Calculated properties

DFT-PBEsol predicts that Ag$_5$Cu$_4$ intermetallic (Fmm2, orthorhombic) has a density of states within about 0.2 eV of the Fermi level of 0.267 states/eV per atom, a shear modulus (Hill average) of 38.03 GPa, a Young's modulus (Hill average) of 104.3 GPa, a Poisson's ratio (Hill average) of 0.371, a longitudinal speed of sound in a polycrystal of 4.263 km/s and a transverse speed of sound in a polycrystal of 1.932 km/s.
DFT-HSE06 gives the (10$\bar{1}$1) face of SrAs$_2$O$_6$ (P6$_3$/mcm, hexagonal) (3.9 Å slab) an ionization energy of 9.0 eV.
r2SCAN+SOC predicts that the (11$\bar{2}$0) face of barium lanthanum aluminum germanide BaLaAl$_2$Ge$_2$ (P$\bar{3}$m1, trigonal) (4.3 Å slab) (remark: doubtful: it includes the strain energy of another functional's geometry) has a surface energy of 0.9 J/m2.
HISS gives the (001) face of magnesium yttrium telluride MgY$_2$Te$_4$ (C2/m, monoclinic) (13.1 Å slab) a calculated band gap of 0.9 eV.
DFT (LDA) gives the (101) surface of AlSb (P42/mnm) (11.3 Å film) a calculated band gap of 0.8 eV. In the lab, bulk AlSb (phase not stated) shows a band gap of 1.6 eV (indirect, approximate absorption edge, optical absorption).
DFT-HSE06 gives Ba$_{Sr}$ (site 2 of 2) in strontium copper oxide Sr$_5$Cu$_2$O$_8$ (I4/mmm, tetragonal) (substituted fraction x = 1/15) a calculated widest gap near the Fermi level of 2.088 eV and a calculated gap between filled and empty levels of 2.088 eV.
DFT-HSE06 gives neutral V$_{Zn}$ (next to 10 Ag) in LaAg$_9$Zn$_3$ intermetallic (P$\bar{1}$, triclinic) (26-atom host supercell) a density of states within about 0.4 eV of the Fermi level of 0.328 states/eV per atom.
BEEF-vdW gives neutral V$_{Mg}$ (site 3 of 3) in ordered Mg$_{2.5}$Zn$_{0.5}$Ag$_2$ (P4/mmm, tetragonal) (vs. pure elements, 40 atoms/cell) (remark: doubtful: it includes the strain energy of another functional's geometry) a formation energy of 0.8 eV.
DFT-HSE06 gives the (11$\bar{2}$0) face of Al$_4$NP$_3$ (R3m, rhombohedral) (9.2 Å slab) a calculated smallest direct gap of 2.133 eV.
DFT-PBEsol gives Y9In3O2 (P-3m1) a density of states within about 0.4 eV of the Fermi level of 0.769 states/eV per atom.
r2SCAN+D3(BJ)-ATM predicts that a vanadium-for-Ga substitution in hexagonal GaInO$_3$ (P6$_3$/mmc, hexagonal) (substituted fraction x = 1/6) has a net spin moment of the cell of 1.972 μB and a largest spin moment on one atom of 1.556 μB.
BEEF-vdW predicts that a 2D slab of nickel tantalum sulfide NiTa$_2$S$_6$ (C2/m, monoclinic) (layer number N = 1) has a density of states within about 0.2 eV of the Fermi level of 0.161 states/eV per atom.
r2SCAN+SOC gives Ga$_{Al}$ (12-fold site) in CoAl$_4$ intermetallic (I4/mmm, tetragonal) (substituted fraction x = 1/36) a substitution energy of 0.1 eV.
r2SCAN+D3(BJ)-ATM gives a 2D slab of titanium molybdenum selenide TiMoSe$_4$ (Cm, monoclinic) (2-layer) a cleavage energy of 0.4 J/m2.
r2SCAN+rVV10 predicts that a neutral Co-on-Al antisite (site 3 of 3) in Co4PtAl5 (P4/mmm) (40-atom cell) has a density of states within about 0.4 eV of the Fermi level of 0.361 states/eV per atom, a spin polarisation near the Fermi level of 9.48 %, a net spin moment of the cell of 10.68 μB and a largest spin moment on one atom of 2.223 μB.
HISS gives the (001) face of Sc$_5$TiIn$_6$ intermetallic (Immm, orthorhombic) (6.6 Å slab) (remark: doubtful: it includes the strain energy of another functional's geometry) a surface energy of 1.1 J/m2.
PET-OMat-S (machine-learned potential) gives the hafnium tantalum carbide HfTa$_4$C$_5$ (I4/m, tetragonal) an elastic constant C44 of 148.8 GPa, a Poisson's ratio (Hill average) of 0.242, a longitudinal speed of sound in a polycrystal of 6.221 km/s, a transverse speed of sound in a polycrystal of 3.630 km/s and an elastic Debye temperature of 531.8 K.
PET-OMat-S (machine-learned potential) predicts that the (100) face of titanium manganese antimonide TiMnSb (Pnma, orthorhombic) (13.4 Å slab) has a surface energy of 1.0 J/m2.
PET-OMAD-S (machine-learned potential) gives Al$_2$InP$_2$As (Imm2, orthorhombic) a volume of 23 Å³/atom.
DFT (LDA) gives γ-TiAl (P4/mmm) a density of states within about 0.4 eV of the Fermi level of 0.922 states/eV per atom.
DFT-r2SCAN gives the (11-20) surface of MgScPd4Sn2 (R-3m) (4.6 Å film) a work function of 4.0 eV.
DFT-r2SCAN gives Sb$_{S}$ (site 2 of 4) in VRbP$_2$S$_7$ (C2, monoclinic) (substituted fraction x = 1/28) a lattice constant a of 8.649 Å, a lattice constant b of 9.830 Å, a lattice constant c of 6.642 Å, a mean distance from the doped site to its nearest neighbour of 2.501 Å and a change in volume per atom of 2.462 %.
PET-OMat-S (machine-learned potential) predicts that Zr2Ru3NiSiGe2 (Pm) has a bulk modulus of 173 GPa.
MGGAC predicts that Li substituting for Ni (next to 3 Fe, 6 Ni and 3 Pd) in Fe2CoPd3Ni2 (R3m) (12.5% Li) has a density of states within about 0.4 eV of the Fermi level of 0.802 states/eV per atom, a spin polarisation near the Fermi level of -58.69 %, a net spin moment of the cell of 39.99 μB and a largest spin moment on one atom of 3.110 μB.
HSE12s+SOC gives the potassium cadmium phosphide KCd$_4$P$_3$ (R$\bar{3}$m, rhombohedral) a calculated widest gap near the Fermi level of 0.640 eV and a calculated gap between filled and empty levels of 0.640 eV.
PET-OMat-S (machine-learned potential) predicts that the (010) surface of CaY5Se6 (C2/m) (12.1 Å film) has a surface energy of 0.8 J/m2.
DFT-r2SCAN predicts that MoCrY$_2$CSi$_2$ (Cm, monoclinic) has a lattice constant a of 10.80 Å, a lattice constant b of 3.769 Å and a lattice constant c of 7.061 Å.
mBEEF predicts that the (11-20) surface of InAu2SbBi2 (R3m) (9.4 Å film) has a calculated band gap of 0.0 eV.
LAK predicts that a 2D slab of ScOI (C2/m, monoclinic) (layer number N = 1) has an ionization energy of 6.0 eV.
DFT-r2SCAN predicts that CuPS (Pnma) has a lattice constant a of 11.08 Å, a lattice constant b of 3.547 Å and a lattice constant c of 5.282 Å.
DFT-PBEsol gives GdCd$_2$ intermetallic (P6/mmm, hexagonal) a lattice constant a of 4.919 Å and a lattice constant c of 3.373 Å. Experimentally, it has a = 4.941, c = 3.466 Å (powder X-ray diffraction).
DFT (LDA) gives Mn2Fe5Co (P3m1) a density of states within about 0.4 eV of the Fermi level of 1.315 states/eV per atom.